Computed values

When NbZrN2 (space group I41/amd) (+1% biaxial strain in the (001) plane) is calculated with PET-OMAD-S (machine-learned potential), the energy relative to the unstrained cell is 4.152 meV/atom and the mean in-plane stress, positive in tension is 5.856 GPa.
We ran DFT-PBEsol on ordered W0.5Mo0.5Si2 (space group P4/mmm) (+2% uniaxial strain along [110]) and found that its computed band gap is 0.00 eV.
When NbPtS4 (space group C2/m) (at 1 GPa) is calculated with PBE+D3(BJ), the density of states within about 0.2 eV of the Fermi level is 0.620 states/eV per atom.
When ordered NiGe0.5Si0.5 (space group Pmc21) (+3% biaxial strain in the (001) plane) is calculated with DFT-PBE (remark: doubtful: it includes the strain energy of another functional's geometry), the energy relative to the unstrained cell is 0.347 meV/atom.
When an ultrathin sheet of HfSe2 (+0.8% uniaxial strain in its plane, at right angles to a shortest lattice vector) is calculated with DFT (LDA), the computed band gap is 0.34 eV.
When ordered SnS0.5SeTe0.5 (space group P-3m1) is calculated with PBE+D3(BJ), the formation energy is -0.17 eV per atom.
We ran DFT-PBE on ordered Mg0.5Cd0.5SnO3 (space group R3) and found that its computed band gap is 1.81 eV.
When AgLaOS (space group P3m1) (+0.8% biaxial strain in the (0001) plane) is calculated with PET-OMat-S (machine-learned potential), the lowest optical phonon at the zone centre (negative if imaginary) is 25.71 cm⁻¹.
When Sn2SrPbO6 (space group P-6m2) is calculated with SevenNet-l3i5 (machine-learned potential), the formation energy is -1.52 eV per atom.
When TiCoPtCu (space group Pmmm) (on the lattice of TiCoPtAl) is calculated with DFT-PBE, the mean Fermi velocity is 3.328 10⁵ m/s and the largest spin moment on one atom is 0.000 μB.
We ran HSE06+D3(BJ) on an ultrathin sheet of AgP2BiSe6 and found that its computed band gap is 2.35 eV.
When TaZrYLu (space group Pmm2) (at 2 GPa) is calculated with DFT-r2SCAN, the density of states within about 0.2 eV of the Fermi level is 0.919 states/eV per atom and the mean Fermi velocity is 2.674 10⁵ m/s.
We ran PBE+U on Zn2Mn3O8 (space group C2/m) and found that its largest spin moment on one atom is 3.170 μB.
We ran DFT-PBE on ordered CuAl0.5Ga0.5O2 (space group P-3m1) and found that its volume is 10.8 Å³ per atom.
We ran PET-MAD-S 1.6 (machine-learned potential) on laffittite (HgAgAsS3) (-4.5% biaxial strain in the (001) plane) and found that its volume is 22.0 Å³ per atom. In experiments on unstrained HgAgAsS3 (Cc), the volume is 21.86 Å³/atom (diffraction).
We ran DFT-PBEsol on MoCrCN (space group P-6m2) (at 8 GPa) and found that its computed band gap is 0.00 eV.
We ran DFT-PBEsol on wurtzite CdTe and found that its bulk modulus is 42 GPa. In the lab, CdTe (4-coordinated) shows a bulk modulus of 42 GPa.
When ordered Si0.5Ge0.5 (space group P3m1) (+1.5% uniaxial strain along [0001], other dimensions held) is calculated with DFT-PBEsol, the mean distance to the nearest neighbour is 2.405 Å, the shortest distance from Si to its first shell of neighbours is 2.389 Å and the longest distance from Si to its first shell of neighbours is 2.440 Å.
When Ge2HfSiN4O2 (space group P1) (-1% uniaxial strain along [010]) is calculated with PET-OMAD-S (machine-learned potential), the volume is 14.6 Å³ per atom.
When ordered PbZr0.5Ti0.5O3 (space group Pmm2) (started as Pm) is calculated with DFT-PBE, the volume is 14.3 Å³ per atom.
We ran r2SCAN+rVV10+SOC on Zr3Ta3Al2C4 (space group P3m1) (remark: doubtful: it includes the strain energy of another functional's geometry) and found that its formation energy is -0.78 eV per atom.
We ran DFT-PBEsol on Bi2P2Te3 (space group R-3m) and found that its density is 7.589 g/cm³, its mean distance to the nearest neighbour is 2.876 Å, its lattice constant a is 4.098 Å, its lattice constant c is 38.94 Å and its mean distance from the Te site to its first shell of neighbours is 2.827 Å.
When Mn2Bi2O3Se2 (space group I4/mmm) is calculated with DFT-PBE (remark: not the ground state), the net magnetic moment is 1.00 μB per atom.
When NiPtFe (space group P3m1) (-1.5% biaxial strain in the (0001) plane) is calculated with DFT-PBE, the lattice constant a is 2.633 Å, the lattice constant c is 6.430 Å, the density is 13.31 g/cm³, the mean distance to the nearest neighbour is 2.535 Å, the shortest distance from Pt to its first shell of neighbours is 2.633 Å and the longest distance from Pt to its first shell of neighbours is 2.710 Å.
When Pt4Co2La2P3 (space group I41/amd) is calculated with DFT-PBE, the largest spin moment on one atom is 1.160 μB.
We ran MACE-MPA-0 (machine-learned potential) on ordered Mg0.25Hg0.75Se0.25Te0.75 (space group P4/mmm) and found that its elastic constant C44 is 13.98 GPa.
We ran WC on Sc2Pb2Se5 (space group P3m1) (P3m1 order with 29% unlike pairs) (remark: doubtful: it includes the strain energy of another functional's geometry) and found that its energy relative to the P-3m1 order with 29% unlike pairs is 58.23 meV/atom.
We ran DFT-r2SCAN on ordered MgS0.75Te0.25 (space group Pm) (+1.5% uniaxial strain along [010]) and found that its hole mass (harmonic mean over directions) is 0.727 m_e, its energy relative to the unstrained cell is 0.916 meV/atom and its uniaxial stress, positive in tension is 0.765 GPa.
We ran DFT-PBE on InGa2AlP4 (space group Cm) and found that its computed smallest direct gap is 1.014 eV.
When ordered Sn0.125Ge0.875Se (space group Cm) (+1.6% biaxial strain in the (001) plane) is calculated with DFT (LDA), the volume is 22.8 Å³ per atom.
When nisbite (NiSb2) (+1.2% biaxial strain in the (001) plane) is calculated with SCAN, the density of states within about 0.2 eV of the Fermi level is 0.429 states/eV per atom.
We ran DFT-r2SCAN on Sc3AlN4 (space group P4/mmm) and found that its shear modulus (Hill average) is 170.6 GPa, its Young's modulus (Hill average) is 405.4 GPa, its elastic constant C11 is 449.3 GPa, its elastic constant C12 is 66.67 GPa and its elastic constant C13 is 125.6 GPa.